Formula  Symmetry  System  Method  Remark  Result  lab value
Li₃NbS₄  P4̄3m  +2.25% biaxial strain in the (001) plane  PBE  -  total energy per atom referenced to zero strain 2.626 meV/atom; avg. in-plane stress (+ = tension) 0.616 GPa  -
ordered Hf₀.₃₇₅Zr₀.₆₂₅N  P6̄m2  -0.75% uniaxial strain along [0001]  PET-OMAD-S (machine-learned potential)  -  atomic volume 11.5 Å³/atom  -
Li2SrTaNbO7  I4mm  -3% uniaxial strain along [001]  PBEsol  -  calculated VBM–CBM gap 1.60 eV  -
thortveitite-type Cd₂V₂O₇  -  -2.4% biaxial strain in the (001) plane  HSE06  -  calculated minimum direct energy gap 4.005 eV  -
Pb2ZrTiO6  P4/mmm  on the lattice of Ca2ZrTiO6  PBE  -  nearest-neighbor distance averaged over all atoms 2.134 angstrom; ⟨d_NN⟩ (Pb site, 12-fold coordination) 2.846 angstrom  -
Mg₂CdZnO₄  P3m1  +6.75% shear strain between [1-100] and [0001]  GW (G₀W₀@PBE)  -  calculated minimum direct energy gap 2.047 eV  -
LaLuTaNbO₈  P2  -2% biaxial strain in the (010) plane  PBE0@PBE  -  calculated minimum direct energy gap 6.404 eV  -
SbAlP2  R3m  -  PBEsol  -  calculated density 3.451 g/cm^3; nearest-neighbor distance averaged over all atoms 2.420 angstrom; unit-cell parameter a 3.842 angstrom; lattice parameter c 23.79 angstrom; ⟨d_NN⟩ (Sb site, 4-fold coordination) 2.827 angstrom  -
Sr₂TiSnO₆  P4/mmm  +2.25% shear strain between [001] and [100]  LDA  doubtful  CBM effective mass 1.62 m₀  -
cinnabar HgTe  -  -  PBE+D3(BJ)-ATM+SOC  without LO-TO splitting  maximum zone-center phonon frequency (no LO-TO splitting) 165 cm⁻¹  HgTe (zinc blende, F-43m): highest zone-centre phonon 116 cm⁻¹ (film, 1.5 K, resonant Raman scattering)
CdHgSTe  P3m1  -0.8% biaxial strain in the (0001) plane  Stillinger-Weber (force field)  -  lowest Γ-point phonon frequency excluding acoustic modes (imaginary reported as negative) 55.83 cm⁻¹  -
Ge2V2Te5  P-3m1  -  PBEsol  -  spin polarisation in the vicinity of the Fermi level 95.67 %; maximum local spin moment 1.963 μ_B  -